Computed values

We ran optB88-vdW on AgAu7CoSn3 (space group Imm2) and found that its maximum atom-resolved spin moment is 1.216 μB.

When barium silicofluoride (BaSiF6) (space group R-3) is calculated with DFT-r2SCAN, the CBM effective mass is 0.60 mₑ.

When In2Ga5P5Sb2 (space group R3m) (at 0.5 GPa) is calculated with DFT-r2SCAN, the lattice constant a is 4.076 angstrom, the c-axis lattice parameter is 70.03 angstrom, the density is 4.830 g cm⁻³, the mean nearest-neighbor separation is 2.430 angstrom, the minimum first-shell distance around In is 2.520 angstrom and the distance from In to its farthest first-shell neighbor is 2.814 angstrom.

We ran DFT-PBEsol on silver aluminum diselenide (AgAlSe2) (space group Pna2_1) (on the lattice of AgAlS2) (remark: doubtful: a control may not isolate what it is meant to, or may not be quite as described) and found that its CBM effective mass is 0.23 mₑ.

When AlBi2IS4 (space group C2/m) is calculated with PET-MAD-S 1.6 (machine-learned potential), the atomic volume is 26 Å³/atom.

When n-decane (C10H22) (at 0.5 GPa) is calculated with HSE06+BSE, the binding energy of the first direct exciton is 1.646 eV, the energy of the lowest optically active exciton is 7.003 eV and the real part of the complex refractive index at 589 nm with excitonic effects is 1.713.

When CuP2Si (space group I-42d) (-1.2% uniaxial strain along [100]) is calculated with PET-OMAD-S (machine-learned potential), the atomic volume is 17 Å³/atom.

We ran DFT-PBEsol on Ag7Cu (space group Cmmm) and found that its atomic volume is 16 Å³/atom.

When C4H3N3 (space group Pc) (+4.5% uniaxial strain along [001]) is calculated with r²SCAN+D3(BJ)-ATM (remark: doubtful), the CBM effective mass is 3.40 mₑ.

When Au3BiSe4 (space group C2/m) is calculated with DFT (LDA), the calculated band gap is 0.0 eV.

When As2NiRuTi2 (space group I-42d) is calculated with DFT-r2SCAN, the formation enthalpy is -0.8 eV per atom.

We ran DFT (LDA) on C5Ge2Si7 (space group R3m) (at 2 GPa) and found that its N(E) within ~0.4 eV of EF is 0.185 states/eV per atom.

When AsB2In3Sb4 (space group Imm2) is calculated with r²SCAN+D3(BJ), the N(E) within ~0.2 eV of EF is 0.122 states/eV per atom.

When A-type yttrium(III) oxide (-3% uniaxial strain along [11-20], other dimensions held) is calculated with B3PW91, the calculated band gap is 6.2 eV. When unstrained Y2O3 (Ia-3) is measured, the band gap is 5.6 eV (approximate value).

We ran vdW-DF-C09 on CrIrNiTa (space group Pmmm) and found that its N(E) within ~0.2 eV of EF is 0.817 states/eV per atom, its avg. Fermi velocity vF is 3.779 10⁵ m/s, its spin polarisation of the electronic states near the Fermi level is 3.20 % and its maximum atom-resolved spin moment is 0.113 μB.

We ran DFT-PBEsol on CSi8Sn (space group R3m) (at 6 GPa) and found that its N(E) within ~0.2 eV of EF is 0.181 states/eV per atom.

When PdPtSi4V6 (space group Pm) (-1% uniaxial strain along [010]) is calculated with DFT-r2SCAN, the N(E) within ~0.4 eV of EF is 0.673 states/eV per atom, the strain energy is 0.628 meV per atom and the uniaxial tensile stress (negative in compression) is -1.234 GPa.

When Ruddlesden-Popper Ba4S10Zr3 (space group I4/mmm) (-1.5% uniaxial strain along [110]) is calculated with DFT-HSE06, the average strain perpendicular to the loading direction is 0.448 %.

We ran PBEsol+SOC on O6RuSr2Zn (space group I4/m) and found that its net spin moment is 0.2 Bohr magnetons per atom.

We ran DFT-r2SCAN on In2Lu (space group P6/mmm) and found that its formation enthalpy is -0.4 eV per atom.

We ran DFT (LDA) on CoMoNiSi6 (space group Imm2) and found that its N(E) within ~0.2 eV of EF is 0.296 states/eV per atom.

We ran DFT (LDA) on B1 lead(II) telluride and found that its atomic volume is 32 Å³/atom. As measured, it has a volume of 33.60 Å³/atom (diffraction).

We ran DFT-HSE06 on Ge2NiPd2Pt (space group P-4m2) (remark: doubtful: it includes the strain energy of another functional's geometry) and found that its formation enthalpy is -0.6 eV per atom.

When Co2FePd3 (space group Pmm2) (-1.5% uniaxial strain along [001]) is calculated with DFT-r2SCAN, the calculated band gap is 0.0 eV.

When Fe2Sb3 (space group R-3c) (-0.75% biaxial strain in the (0001) plane) is calculated with DFT-HSE06, the calculated band gap is 0.0 eV.

When AgIn2Sc (space group Fm-3m) is calculated with SevenNet-l3i5 (machine-learned potential), the stiffness matrix element C11 is 68.12 GPa, the stiffness matrix element C12 is 74.49 GPa and the stiffness matrix element C44 is 1.11 GPa.

When Ti2PdNiSi4 (space group Pm) is calculated with PET-OMat-S (machine-learned potential), the bulk elastic modulus is 151 GPa.

We ran HSE12s on strontium zirconium selenide (SrZrSe3) (space group Pnma) and found that its calculated band gap is 0.9 eV.

When Al2GeMgO6 (space group P-3m1) is calculated with PET-OMAD-S+D3(BJ) (machine-learned potential), the atomic volume is 10 Å³/atom.

When I4Li2Mg (space group Cmmm) is calculated with TM, the atomic volume is 29 Å³/atom.

When a sheet of BiGeS4Sb is calculated with DFT (LDA) (remark: doubtful), the IP is 6.2 eV.

We ran optPBE-vdW on SeSn3Te2 (space group P-3m1) and found that its min. optical phonon freq. at Γ (imag. as negative) is -38.59 cm⁻¹.